[r2SCAN+U] InGeMoO6 (P42nm): magnetic moment = 0.00 μB per atom
[r2SCAN shifted to the HSE06 gap + SOC] Ba4PbSe5 (I4, no. 79): onset of direct absorption at 1 per μm = 2.83 eV, computed onset above band gap = 0.14 eV, onset of direct absorption at 10 per μm = 2.83 eV, direct absorption at 589 nm = 0.00 per μm, efficiency of an ideal solar cell 0.5 μm thick by direct absorption = 6.3 %
[r2SCAN+U] B4Cu3O11Pb2 (P2/c, no. 13): nearest neighbours (B–O) = 1.36 Å, nearest neighbours (Cu–O) = 1.89 Å, nearest neighbours (Pb–O) = 2.38 Å
[DFT-r2SCAN] CaIrSn3 (I4mm): nearest neighbours (Ir–Sn) = 2.52 Å, nearest neighbours (Ca–Sn) = 3.47 Å
[DFT-r2SCAN] DyGaZn (P63/mmc, no. 194): interband ε2 (0.5 eV) = 128, interband ε2 (0.75 eV) = 33, interband ε2 (1 eV) = 18, interband ε2 (1.25 eV) = 22, interband ε2 (1.5 eV) = 24, interband ε2 (2 eV) = 12
[r2SCAN+U] CeCoF6Tl (P-31c, no. 163): sizes of spin moments (with spin-orbit coupling, Ce) = 0.93 μB, sizes of spin moments (with spin-orbit coupling, Co) = 2.65 μB, net spin moment (with spin-orbit coupling) = 3.99 μB per formula unit
[DFT-r2SCAN] AuCa3Ga3Sn2 (P-62m, no. 189): resistivity times mean free path along worst axis = 40.6 ×10⁻¹⁶ Ω m²
[DFT-r2SCAN] Sr2RhO3 (Immm): mean Bader charge (Sr) = 1.56 e, mean Bader charge (Rh) = 0.74 e, mean Bader charge (O) = -1.29 e
[DFT-r2SCAN] Ga5Al4 (I4/mmm): computed band gap = 0.00 eV
[DFT-r2SCAN] AlRh2V (I4/mmm, no. 139): mean Bader charge (Rh) = -1.53 e, mean Bader charge (V) = 1.20 e, mean Bader charge (Al) = 1.86 e
[DFT-r2SCAN] erbium aluminum garnet (ErAG): volume = 10.6 Å³ per atom; vs experimental value: volume = 10.72 Å³/atom (102 K, diffraction)
[DFT-r2SCAN] As2Pd8Se (C2/m, no. 12): mean interband ε2 from 800 to 2500 nm = 40
[DFT-HSE06] Ca2Fe2O7 (Fd-3m, no. 227): computed band gap = 0.00 eV
[r2SCAN+rVV10] IPb2S4U (C2/m, no. 12): nearest neighbours (U–S) = 2.56 Å, nearest neighbours (Pb–S) = 2.81 Å, nearest neighbours (Pb–I) = 3.32 Å
[DFT-r2SCAN] BiIn7Rb2 (P-4m2, no. 115): interband ε2 (3 eV) = 14, interband ε2 (5 eV) = 3.5
[DFT-HSE06] C2HfSn2Zr3 (P3m1, no. 156): computed band gap = 0.00 eV